DFT results

Crystal; Space group; System; expt.; Method; Average volume per atom [Å³/atom]
ordered Hf0.5Zr0.5Mo2; F-43m, #216; -; -; CHGNet 0.3.0 (machine-learned potential); 18.3
half-Heusler TbNiSb; -; -; volume = 21.11 Å³/atom (diffraction); r2SCAN; 21.2
Na2NiCl4; I41/amd, #141; biaxially strained by +1.5% in the (001) plane; -; PBEsol; 22.8
HfSnO4; P21/m, #11; biaxially strained by +0.5% in the (010) plane; -; PBEsol; 11.6